BiSSbTe2 [C2/m] by SevenNet-l3i5+D3(BJ) (machine-learned potential) → E_form -0.22 eV atom⁻¹
GaInAlN3 [C2/m], (100) surface, 22.5 Å film by LDA → ionisation energy 6.91 eV
(001) α-cristobalite germanium dioxide surface, film thickness 5.5 Å by PBE → calculated bandgap 2.00 eV [measured: bulk GeO2 (rutile, P42/mnm): band gap = 4.6 eV]
NbSi3C4 [R3m], neutral Si vacancy (site 1 of 3), 32-atom cell by PBEsol (remark: doubtful: the average over energy may be far from the value at the Fermi level itself, and can even change the other way) → N(E) within ~0.4 eV of EF 0.332 states/eV per atom
ordered Hf0.5Ti0.5Si, thin (010)-oriented layer, slab thickness of about 10 Å, indexed in the ordered cell, Hf atoms nearest the surface replaced with Nb by RPBE → total magnetic moment per atom 0.08 μB/atom
(100) O5TiW surface [Pmn2_1], film thickness 7.6 Å by HSE03 → EA 4.56 eV
ordered Sc0.5Al0.5N [R3m] by PBE → calculated smallest valence-to-conduction band gap at the same k-point 3.143 eV
ordered ZrSn0.5Si0.5O4 [I-4m2] by SevenNet-0 (machine-learned potential) → V/N 12.5 Å³ per atom
Al2CuIr [P4/mmm] by LDA (VWN) → calculated bandgap 0.00 eV
ordered LiTa0.5Nb0.5O3 [R-3] by r2SCAN → unit cell dimension a 5.165 angstrom, c 13.74 angstrom, ρ 6.021 g/cm3, ⟨dNN⟩ 1.983 angstrom, shortest interatomic distance d_min 1.983 angstrom
ordered Cd0.5Zn0.5O [Pmn2_1], neutral Cu_{i}, 32 atoms per supercell, pure elements as reference by PBEsol → energy of formation 1.73 eV
rock-salt scandium phosphide by PBEsol (remark: doubtful) → N(E) within ~0.4 eV of EF 0.140 states/eV per atom
K2NbO6Sb [P4/mmm], W_{Nb}, 1-in-4 replacement by PBEsol → unit cell dimension a 3.992 angstrom, c 7.991 angstrom, average of the 6 shortest interatomic distances from the doping site 1.936 angstrom, ΔV/V (per-atom volumes) 0.871 %
COZr2 [R-3m], neutral Va_{Zr}, 28 atoms per supercell, pure elements as reference by PBEsol → energy of formation 3.40 eV
vacancy-ordered double perovskite cesium hexachlorostannate [Fm-3m] by LDA → V/N 26.8 Å³ per atom [measured: volume = 30.77 Å³/atom (diffraction)]
(001) silicon surface [Ia-3], slab thickness 13.3 Å, H-passivated by PBE → ionisation energy 4.24 eV
Ga4Al3As7 [Cm], neutral Ga vacancy (site 3 of 4), 42-atom cell by PBEsol (remark: doubtful) → calculated width of the largest electronic gap close to EF 0.228 eV
(110) B1 magnesium oxide surface, film thickness 9.0 Å by PBEsol+D3(BJ) → calculated smallest valence-to-conduction band gap at the same k-point 2.007 eV [measured: bulk MgO (Fm-3m): band gap = 8.0 eV (probably optical gap)]
Au2In3Sn [R3m], As_{Sn}, 1-in-4 replacement by r2SCAN → N(E) within ~0.4 eV of EF 0.338 states/eV per atom
BiSb3Se2Te4, sheet by HSE06@PBE → ionisation energy 5.16 eV
O6RuSnSr2 [I4/m] by HSE06 (remark: not the ground state) → maximum local spin moment 1.211 Bohr magnetons
InBN2 [P3m1] by PBE (remark: doubtful) → low-frequency dielectric constant 42.8
CuGaInLiO4 [P3m1] by revPBE+D3(BJ)+U → V/N 12.4 Å³ per atom
(110) Si4TiV surface [F222], film thickness 6.1 Å by WC → N(E) within ~0.2 eV of EF 0.813 states/eV per atom
Al2Mg [Cmcm], Cd_{Al} (next to 6 Al and 6 Mg), 1-in-24 replacement by PBE → N(E) within ~0.4 eV of EF 0.418 states/eV per atom
NiAg3, (111) film, about 9 Å thick, with Cd for the outermost Ag by LDA → work function φ 4.53 eV
ordered InGa0.5Al0.5O3 [P-6m2], Cd_{Al}, 1-in-4 replacement by WC (remark: doubtful: it includes the strain energy of another functional's geometry) → energy of substitution 6.53 eV
Cu3Se2TaTe2 [Cmm2] by PBEsol → mixing enthalpy with respect to P-43m Cu3TaTe4 and P-43m Cu3TaSe4 1.277 meV per atom
SnSe2, sheet by PBEsol → EA 5.15 eV
Hf2Te3S3, Se substituting for Te (site 3 of 3) in a sheet, under +1% of biaxial strain in its plane, 1 in 12 by PBE (remark: doubtful: it includes the strain energy of another functional's geometry) → energy of substitution -0.50 eV
(110) rock-salt lithium chloride surface [Fm-3m], film thickness 9.0 Å by HSE06@PBE → calculated bandgap 6.27 eV [measured: bulk LiCl (Fm-3m): band gap = 9.4 eV]
(001) B1 niobium carbide surface, film thickness 13.5 Å by PBEsol (remark: doubtful: it includes the strain energy of another functional's geometry) → surface energy 1.83 J m⁻² [measured: NbC (Fm-3m): mean surface energy = 2.35 J/m²]